PBEsol predicts that orthorhombic BeSiN2 in Pna21 (-1.6% uniaxial strain along [010]) has a cell volume per atom of 8.3 Å3/atom. In experiments on unstrained BeSiN2 (Pna21), the volume is 8.36 Å³/atom (diffraction).
r2SCAN+D3(BJ) predicts that TiSnS$_2$Se$_2$ in Cm, monoclinic (under uniaxial strain of -1.6% in the [010] direction) has a cell volume per atom of 22.8 Å3/atom.
PBEsol predicts that FeCoPd$_2$ in Pmmm, orthorhombic has a cell volume per atom of 12.9 Å3/atom.
PET-OMat-S (machine-learned potential) predicts that Cr$_3$Al$_2$B$_2$ in Cmmm, orthorhombic (+1% isotropic strain within the (001) plane) (remark: not the ground state) has a cell volume per atom of 10.9 Å3/atom.